First-principles data

formula  space group  case  theory  remark  result  observed
ScBr2I  C2/m  +2.4% biaxial strain in the (001) plane  HSE06+D3  doubtful  electron effective mass m* 1.53 m_e  -
GeSiO4  Cmmm  -  GGA-PBEsol  without LO-TO splitting  ω_max(Γ) 871 cm^-1  -
Sr3Fe3Si2SbO14  P321  spins parallel  PBEsol+SOC  -  magnetic moment per atom 0.65 μB per atom  -
Mn3Fe2Ni2  Imm2  at 20 GPa  GGA-PBEsol  doubtful  DOS within ~0.2 eV of E_F 1.204 states/eV per atom; spin polarization around the Fermi energy 2.35 %; maximum atom-resolved spin moment 1.425 Bohr magnetons  -
RuNi3Cu4  P-4m2  -  GGA-PBEsol  -  magnetic moment per atom 0.27 μB per atom  -
Co7In  Fm-3m  -  TASK  -  spin polarization around the Fermi energy -74.07 %; maximum atom-resolved spin moment 1.999 Bohr magnetons  -
Nb5Se4  I4/m  +3% biaxial strain in the (110) plane, other dimensions held  HSE  -  calculated band-gap energy 0.00 eV  unstrained Nb5Se4 (I4/m): band gap = 0 eV (a metal, no gap)
Sc2Sb  P4/nmm  -  r²SCAN  -  E_f -0.90 eV per atom  -
Rb4PtAs2  R-3m  -  r²SCAN  -  lattice parameter along the a axis 5.874 Å; lattice parameter c 28.21 Å; calculated density 4.059 g/cm^3; mean NN distance 3.028 Å; minimum distance from Pt to its nearest neighbors 2.340 Å; longest Pt bond length in the first coordination shell 2.340 Å  -
Ba2GaNbO6  P4/mmm  -  GGA-PBEsol  doubtful  direction-averaged optical dielectric constant 5.513; polarization-averaged long-wavelength refractive index 2.348  -
Al2Ti2O7  C2/c  at 6 GPa  r²SCAN  -  lattice parameter along the a axis 6.524 Å; lattice parameter b 7.888 Å; lattice parameter c 10.07 Å; calculated density 3.526 g/cm^3; mean NN distance 1.774 Å; minimum distance from O to its nearest neighbors 1.741 Å  -
Ga6As5Sb  P3m1  on the lattice of Al6As5Sb  r²SCAN  -  elastic modulus C44 38.94 GPa; Hill-averaged Poisson ratio 0.228; polycrystalline longitudinal elastic wave velocity v_l 4.794 km s⁻¹; v_t (polycrystal) 2.844 km s⁻¹; Debye temperature from elastic constants 325.5 K  -
HfGeSi2O8  P3  -0.8% biaxial strain in the (0001) plane  GGA-PBEsol  -  electron effective mass m* 0.65 m_e  -
akimotoite (MgSiO3)  -  +3% biaxial strain in the (11-20) plane, other dimensions held  r²SCAN  -  median optical transition energy E_med 13.62 eV; strain energy per atom 21.96 meV per atom; average in-plane stress (tensile positive) 12.97 GPa  -
orthorhombic perovskite YScO3  -  -  HSE  -  strong-absorption onset (α = 10 μm⁻¹) 6.660 eV; optical reflectance for 589 nm light 11.21 %; index of refraction at 589 nm 2.007; Im(ñ) at 589 nm 0.000; index of refraction at 193 nm 2.681; Im(ñ) at 193 nm 0.027  -
Sn3GeO8  Pmmm  +0.5% biaxial strain in the (010) plane  GGA-PBEsol  -  direction-averaged hole mass m_h (harmonic mean) 1.544 m_e; strain energy per atom 0.729 meV per atom; average in-plane stress (tensile positive) 2.428 GPa  -
CaScMn2Ge2  P-3m1  spins parallel  WC  -  magnetic moment per atom 1.02 μB per atom  -
TaN  P63mc  -  TPSS  doubtful  mean Fermi velocity ⟨v_F⟩ 2.511 10⁵ m/s  -
Sc2PAs  R-3m  -  GGA-PBEsol  -  volume per atom 19.0 Å3/atom  -
Ta5Te2  I4/mmm  -  LDA  -  DOS within ~0.2 eV of E_F 0.698 states/eV per atom  -
Cs4CrTe4  I-42m  -  MGGAC  -  maximum atom-resolved spin moment 2.628 Bohr magnetons  -
Ti2Au2AlTl  P-4m2  -  LDA  -  elastic modulus C13 108.8 GPa; elastic modulus C33 180.9 GPa; elastic modulus C44 59.04 GPa; Hill-averaged Poisson ratio 0.335; polycrystalline longitudinal elastic wave velocity v_l 4.367 km s⁻¹; v_t (polycrystal) 2.178 km s⁻¹  -
ScHfP2  P4/mmm  -  r²SCAN  -  DOS within ~0.2 eV of E_F 0.305 states/eV per atom; mean Fermi velocity ⟨v_F⟩ 7.884 10⁵ m/s  -
PdTe5  C2/m  +2% biaxial strain in the (001) plane  PBEsol+SOC  -  DOS within ~0.2 eV of E_F 0.192 states/eV per atom  -